Computed values

## trigonal HgCdTe<sub>2</sub> [P3<sub>1</sub>21, No. 152]
r²SCAN+D3(BJ) results
theoretical largest gap near E<sub>F</sub>: 1.165 eV
theoretical energy gap between occupied and unoccupied states: 1.165 eV

## monoclinic SnCdAg<sub>2</sub>S<sub>3</sub>Se [Cm, No. 8], Cl replacing S (site 1 of 2), 8.33% Cl
HSE06 hybrid DFT results
remark: doubtful
theoretical largest gap near E<sub>F</sub>: 0.646 eV

## GeGaSbSe, sheet
r2SCAN meta-GGA results
theoretical largest gap near E<sub>F</sub>: 1.049 eV
theoretical energy gap between occupied and unoccupied states: 1.049 eV

## rhombohedral ZnBeSeTe [R3m, No. 160], Sb replacing Se, 1 in 7
PBEsol+U results
theoretical largest gap near E<sub>F</sub>: 1.525 eV

## orthorhombic InS [Pnnm, No. 58], Zn replacing In, 1 in 16
HSE06 hybrid DFT results
theoretical largest gap near E<sub>F</sub>: 1.809 eV
theoretical energy gap between occupied and unoccupied states: 0.000 eV
expt.: undoped InS (orthorhombic, Pnnm): band gap 2.11 eV (single crystal, 10 K, optical absorption)

## monoclinic Ga<sub>2</sub>AlLi<sub>3</sub>O<sub>6</sub> [C2/m, No. 12], Ni replacing Li (site 2 of 2), 1 in 12
HSE12s results
remark: doubtful
theoretical largest gap near E<sub>F</sub>: 2.479 eV

## MgZn5S5Se [P3m1], neutral Zn vacancy (site 5 of 5), 36-atom cell
BEEF-vdW results
remark: doubtful: the moment doesn't fit the electron count, so bands are partly filled on this k-mesh
theoretical largest gap near E<sub>F</sub>: 1.867 eV
theoretical energy gap between occupied and unoccupied states: 0.000 eV

## 4H-ZnS [P63mc], Ge substituting for Zn (site 2 of 2), 1 in 16
r²SCAN+rVV10 results
theoretical largest gap near E<sub>F</sub>: 1.320 eV
theoretical energy gap between occupied and unoccupied states: 1.320 eV
expt.: undoped ZnS (4H, P63mc): band gap 3.85 eV

## tetragonal Zn<sub>5</sub>Hg<sub>2</sub>Te<sub>7</sub> [I-4m2, No. 119], neutral Te interstitial, 28-atom cell
HSE06 hybrid DFT results
theoretical largest gap near E<sub>F</sub>: 1.248 eV
theoretical energy gap between occupied and unoccupied states: 1.248 eV

## LiSc2RuO6 [P21/c]
M06-SX results
remark: not the ground state
theoretical largest gap near E<sub>F</sub>: 2.617 eV
theoretical energy gap between occupied and unoccupied states: 2.617 eV
maximum site-projected spin moment: 2.227 Bohr magnetons

## Ga4Al2N5P [R3]
vdW-DF2 results
theoretical largest gap near E<sub>F</sub>: 2.007 eV
theoretical energy gap between occupied and unoccupied states: 2.007 eV

## monoclinic GdSiO [C2/m, No. 12]
HISS results
theoretical largest gap near E<sub>F</sub>: 1.289 eV
theoretical energy gap between occupied and unoccupied states: 1.289 eV
maximum site-projected spin moment: 6.925 Bohr magnetons

## orthorhombic Sr<sub>2</sub>BN<sub>2</sub>F [Pnma, No. 62], Al replacing B, 12.5% Al
DD-r²SCANH results
theoretical largest gap near E<sub>F</sub>: 4.368 eV
theoretical energy gap between occupied and unoccupied states: 4.368 eV

## trigonal ZrHf<sub>4</sub>S<sub>9</sub>Se [P3m1, No. 156], neutral S interstitial, 45-atom cell
HSE06+D3 results
theoretical largest gap near E<sub>F</sub>: 1.153 eV
theoretical energy gap between occupied and unoccupied states: 1.153 eV

## Bi6TeO12 [R-3]
HSE06 hybrid DFT results
theoretical largest gap near E<sub>F</sub>: 3.815 eV
theoretical energy gap between occupied and unoccupied states: 3.815 eV

## monoclinic Sn<sub>3</sub>HfS<sub>6</sub>Se<sub>2</sub> [C2/m, No. 12], As replacing S (next to 3 Sn), 1 in 12
DSH results
theoretical largest gap near E<sub>F</sub>: 0.648 eV
theoretical energy gap between occupied and unoccupied states: 0.648 eV
total magnetization of the cell: 1 Bohr magnetons
maximum site-projected spin moment: 0.403 Bohr magnetons